compound; symmetry; system; functional; remark; result; experiment
Nb4Ta; #87; -; MACE-MPA-0 (machine-learned potential); without LO-TO splitting; highest-frequency Γ mode without LO–TO splitting 187 1/cm; -
C2In2Ti3Zr; #164; -; r2SCAN meta-GGA; -; heat of formation -0.81 eV/atom; -
AuCu8Pd5; #38; -; DFT (PBEsol); doubtful: it relaxed to a cell whose proportions differ from the given one's by over 8%; density of states within about 0.4 eV of the Fermi energy 0.443 states/eV per atom; -
AsP3Sb4Y8; #139; -; MACE-MPA-0 (machine-learned potential); -; V/N 26.8 Å³ per atom; -
Pd3Sn7; Im-3m; -; PBEsol+DMFT; -; "largest paramagnetic-state d-shell local moment at long times 0.004 μB; highest instantaneous on-site magnetic moment of the d electrons 0.717 μB; mass enhancement factor 1.007"; -
Al4BaPbSe4Te4; #21; -; DFT (PBEsol); -; "strong-absorption edge at α = 10 × 10⁴ cm⁻¹ 2.440 eV; reflectance (589 nm) 32.85 %; refractive index n (λ = 589 nm) 3.685; extinction coefficient k at 589 nm 0.056; refractive index n (λ = 193 nm) 1.485; extinction coefficient k at 193 nm 2.139"; -
FeGaPt2; #139; +2% uniaxial strain along [001]; DFT (PBEsol); -; "density of states within about 0.2 eV of the Fermi energy 0.780 states/eV per atom; mean Fermi velocity ⟨v_F⟩ 3.130 10⁵ m/s; spin polarization near the Fermi level -66.01 %; largest single-site spin moment (m_max) 2.906 μB; μ_orb of the most magnetic element 0.029 μB; strain energy per atom 2.864 meV per atom"; -
F2GaH4Lu; #139; -; HSE06 hybrid DFT; -; computed E_g^dir 4.474 eV; -
GeSeSnTe; #160; -; HSE06 hybrid DFT; -; computed electronic band gap 0.36 eV; -
GeSb4Se7; #164; +0.5% uniaxial strain along [1-100]; SCAN+rVV10; doubtful: the gap is so narrow that the bands may be crossed or inverted; computed electronic band gap 0.12 eV; -
hexagonal Fe3Ge; -; -; MS-PBEl; -; "density of states within about 0.2 eV of the Fermi energy 0.491 states/eV per atom; spin polarization near the Fermi level -16.76 %; largest single-site spin moment (m_max) 2.252 μB"; ordered moment 2 μB (hexagonal kagome, Mn3Sn type, for Fe)
CuV2; #69; +2.4% biaxial strain in the (001) plane; optB88-vdW; -; mean Fermi velocity ⟨v_F⟩ 3.231 10⁵ m/s; -
As5In7Sb2; #160; -; DFT (PBEsol); -; V/N 30.0 Å³ per atom; -
Co3MoSi4; #146; -; r2SCAN meta-GGA; -; "cell length a 6.377 Å; cell parameter along the c axis 8.017 Å; ρ 6.795 g cm⁻³; average nearest-neighbor distance ⟨d_NN⟩ 2.311 Å; minimum first-shell distance around Mo 2.416 Å; distance from Mo to its farthest first-shell neighbor 2.819 Å"; -
AgCa2Ge2; #12; -; MACE-MPA-0 (machine-learned potential); -; heat of formation -0.56 eV/atom; -
BaTa2S6; C2/m; +1% biaxial strain in the (100) plane; r2SCANh; -; computed electronic band gap 2.03 eV; -
NbSn2S3Se3; R3; at 2 GPa; HSE06 hybrid DFT; -; computed electronic band gap 0.00 eV; -
Cu2Lu3MgRh3; #38; -0.8% biaxial strain in the (001) plane; PET-OMat-S (machine-learned potential); -; "strain energy per atom 1.071 meV per atom; avg. in-plane stress (+ = tension) -1.195 GPa"; -
Cl2HK; #166; -; HSE06 hybrid DFT; -; "elastic stiffness c33 23.64 GPa; elastic stiffness c44 1.35 GPa; polycrystalline Poisson's ratio ν (Hill average) 0.405; longitudinal sound velocity v_l (polycrystalline) 3.142 km s⁻¹; S-wave velocity of the polycrystalline material 1.254 km s⁻¹; θ_D^el 133.9 K"; -
S4Se2TiZr2; #156; -; HSE06+D3; -; V/N 22.9 Å³ per atom; -
As2B5P3; #5; -; r2SCAN meta-GGA; -; hole effective mass (harmonic mean over directions) 0.254 m_0; -
AsKLa; #44; -; revTPSS; -; computed electronic band gap 0.00 eV; -
BiO2; #15; -; MACE-MPA-0 (machine-learned potential); -; V/N 16.0 Å³ per atom; volume 13.98 Å³/atom (diffraction)
Hg3Se4Te2Zn3; #156; +3% biaxial strain in the (0001) plane, other dimensions held; Stillinger-Weber (force field); -; "strain energy per atom 18.44 meV per atom; avg. in-plane stress (+ = tension) 3.455 GPa"; -